Pd2CuIn [P4/mmm], +2% biaxial strain in the (110) plane
functional: r2SCAN+SOC
electronic density of states near the Fermi level (within about 0.2 eV): 0.222 states/eV per atom
avg. Fermi velocity vF: 5.901 10⁵ m/s

PdTa2Ge2 [No. 12]
functional: r2SCAN
computed band gap: 0.0 eV

Ni3Se4 [No. 227]
functional: PBEsol
bulk modulus B0: 113 GPa

VP2S6 [No. 146]
functional: r2SCAN+rVV10
electronic density of states near the Fermi level (within about 0.2 eV): 0.325 states/eV per atom
spin polarization near the Fermi level: 99.95 %
largest single-site spin moment (m_max): 1.396 Bohr magnetons

MgAg2Cd [P4/mmm]
functional: PBEsol
atomic volume: 18 Å³/atom
lab value: MgAg2Cd (Fm-3m): volume 18.29 Å³/atom (diffraction)

Rb2Li2ZrS4 [No. 5]
functional: HSE06
computed band gap: 1.4 eV

C10H24N2O4 [No. 12]
functional: LDA
computed band gap: 3.5 eV

MgSiAsP [C2], C2 order
functional: PBEsol
formation energy: -0.3 eV/atom